When AlSiCN (P3m1, trigonal) (biaxially strained by -3% in the (11-20) plane) is calculated with DFT-HSE06, the calculated direct gap E<sub>g</sub>,dir is 5.622 eV. Experimentally, CaNiN (P42/mmc) has a volume of 14.98 Å³/atom (diffraction). We ran DFT-HSE06 on CaNiN (P4<sub>2</sub>/mmc, tetragonal) and found that its mean atomic volume is 14.7 A^3/atom. We ran PBE0-1/3 on Rh2O3(II)-type In<sub>2</sub>O<sub>3</sub> (biaxially strained by +1.5% in the (010) plane) and found that its softest optical mode frequency at q = 0 (negative if unstable) is 98.49 cm^-1. We ran HISS on Ga3NAs2 (Imm2) (remark: doubtful) and found that its calculated direct gap E<sub>g</sub>,dir is 0.585 eV. We ran r²SCAN+SOC on α-Ta<sub>2</sub>C (P-3m1, trigonal) and found that its DOS within ~0.2 eV of E<sub>F</sub> is 0.201 states/eV per atom. When NbCo2Pt (Fm-3m) is calculated with RPA@PBEsol (remark: doubtful: it includes the strain energy of another functional's geometry), the formation energy is -0.13 eV per atom. We ran DFT-PBEsol on Mg<sub>5</sub>PdZn (P4/mmm, tetragonal) and found that its single-crystal elastic constant C33 is 65.42 GPa, its single-crystal elastic constant C44 is 41.62 GPa, its ν (Hill average) is 0.269, its speed of sound (longitudinal, polycrystalline) is 5.047 km s⁻¹, its polycrystalline shear wave velocity is 2.840 km s⁻¹ and its Debye temperature from elastic wave velocities is 347.7 K. When Hf<sub>4</sub>PtZn (Cmmm, orthorhombic) is calculated with DFT-PBEsol, the formation energy is -0.47 eV per atom. We ran DFT-PBEsol on K3EuBi2S6 (C2/m) and found that its speed of sound (longitudinal, polycrystalline) is 3.941 km s⁻¹, its polycrystalline shear wave velocity is 2.224 km s⁻¹ and its Debye temperature from elastic wave velocities is 247.0 K. When Lu<sub>2</sub>Al<sub>2</sub>GaN<sub>5</sub> (R-3m, rhombohedral) is calculated with PBE0, the single-crystal elastic constant C33 is 490.4 GPa, the single-crystal elastic constant C44 is 110.7 GPa, the ν (Hill average) is 0.279, the speed of sound (longitudinal, polycrystalline) is 6.624 km s⁻¹, the polycrystalline shear wave velocity is 3.666 km s⁻¹ and the Debye temperature from elastic wave velocities is 554.7 K. When NaLiHg2I6 (Cm) is calculated with DFT (LDA) (remark: doubtful: it includes the strain energy of another functional's geometry), the formation energy is -0.95 eV per atom. When SnCSi (P-3m1, trigonal) is calculated with HSEsol+SOC, the mean atomic volume is 16.9 A^3/atom.